1. AgTaO3 (R3c), on the r2SCAN structure: B3LYP calculated band gap 3.8 eV
2. CeOs4P12 (Im-3): AM05 net magnetic moment 0.0 μB per atom
3. clausthalite (PbSe): r2SCANh lattice constant a 6.167 Å [observed: a = 6.12 Å (cF8)]
4. hexagonal InO3Y (P6_3cm): r2SCAN+D4 volume 14 Å³ per atom [observed: volume 13.86 Å³/atom (diffraction)]
5. orthorhombic HgO4S (Pmn2_1): HSE calculated band gap 3.2 eV [observed: band gap 4.13 eV (298 K, UV-Vis-NIR transmittance)]
6. rhombohedral Ni3S2: r²SCAN volume 13 Å³ per atom [observed: volume 13.50 Å³/atom (diffraction)]
7. C15 HfZn2 (Fd-3m): revPBE+D3 formation energy -0.2 eV per atom
8. NaCl-type SYb: BEEF-vdW isotropic shear modulus 45.8 GPa, isotropic Young's modulus 106 GPa, isotropic Poisson's ratio 0.164, elastic constant C11 139 GPa, elastic constant C12 9.5 GPa, elastic constant C13 9.5 GPa
9. monoclinic Cl7Nb3Se5 (P2_1/m): HSE (remark: it relaxed far from the starting structure) calculated least direct gap 2.24 eV [observed: band gap 1.49 eV (monoclinic, 300 K)]
10. orthorhombic Ba2In2Se5 (Pbca): RPBE formation energy -1.2 eV per atom
11. orthorhombic perovskite F3MgNa: HSEsol volume 11 Å³ per atom [observed: volume 11.31 Å³/atom (diffraction)]
12. Ga2SnGeS6 (Fdd2): PBE0 formation energy -0.6 eV per atom
13. orthorhombic Ni2Si: rev-vdW-DF2 volume 11 Å³ per atom [observed: volume 10.87 Å³/atom (diffraction)]
14. beta-Ti3Au (Pm-3n): LAK lattice constant a 5.143 Å [observed: a = 5.096 Å (diffraction)]
15. rock-salt BrLi (Fm-3m): B3LYP calculated band gap 6.4 eV [observed: band gap 7.9 eV]
16. LuCoC2 (Amm2): r2SCAN+D4 longitudinal speed of sound 5.96 km/s, transverse speed of sound 3.40 km/s, Debye temperature 497 K [observed: Debye temperature 444 K (orthorhombic CeNiC2-type, calorimetric, low temperature specific heat)]
17. B2 ClCs: HSE06+D3 (remark: of the electrons alone, at long wavelengths) refractive index 1.66, birefringence 0.000 [observed: refractive index 1.64 (at 589.3 nm)]
18. NdIr2 (Fd-3m): r2SCANh lattice constant a 7.630 Å [observed: a = 7.605 Å (C15 Cu2Mg type)]
19. defect chalcopyrite HgGa2Se4 (I-4), on the r2SCAN+rVV10 structure: mTASK calculated least direct gap 2.16 eV [observed: smallest direct gap 1.95 eV (thiogallate, 300 K, optical)]
20. Pd2HfGa (Fm-3m): DFT-LDA volume 16 Å³ per atom
21. La2ZrS5 (Pnma): r²SCAN cohesive energy 5.84 eV per atom
22. NiSO4·H2O (C2/c): r2SCAN+U volume 10 Å³ per atom [observed: volume 9.52 Å³/atom (273 K, diffraction)]
23. rhombohedral Sb2Te3: vdW-DF2 bulk modulus 21 GPa [observed: bulk modulus 44.8 GPa (single crystal)]
24. orthorhombic BaCuGd2O5 (Pnma): DFT-LDA lattice constant a 12.050 Å, lattice constant b 5.611 Å, lattice constant c 7.084 Å [observed: a = 12.321, b = 5.724, c = 7.226 Å (diffraction, on the paper's own axes)]
25. rock-salt CoO: AM05 (remark: without LO-TO splitting) highest zone-center phonon frequency 358 cm⁻¹ [observed: highest zone-centre phonon 363.1 cm⁻¹ (distorted rocksalt, antiferromagnetic, single crystal, 8 K, infrared reflectivity)]
26. LaAgSb2 (P4/nmm): PBE+D3 formation energy -0.8 eV per atom
27. chalcopyrite As2SnZn, on the r2SCAN+rVV10 structure: HISS calculated least direct gap 1.09 eV [observed: band gap 0.7 eV]
28. hexagonal Hf5Sn3 (P6_3/mcm): rev-vdW-DF2 volume 22 Å³ per atom [observed: volume 22.19 Å³/atom (diffraction)]
29. tetragonal OS6Sn2Sr2Zn (P-42_1m): DFT-LDA calculated band gap 1.8 eV [observed: band gap 3.52 eV]
30. C40 CrSi2 (P6_222): OFR2 lattice constant a 4.366 Å, lattice constant c 6.316 Å [observed: a = 4.428, c = 6.363 Å (hexagonal)]
31. B1 AsYb: AM05 elastic constant C33 162 GPa, elastic constant C44 17.2 GPa, elastic constant C66 17.2 GPa [observed: C44 47 GPa (NaCl structure, single crystal, Brillouin scattering)]
32. 1T-NiTe2 (P-3m1): rVV10 formation energy -0.2 eV per atom [observed: formation enthalpy -21 kcal/mol (298 K)]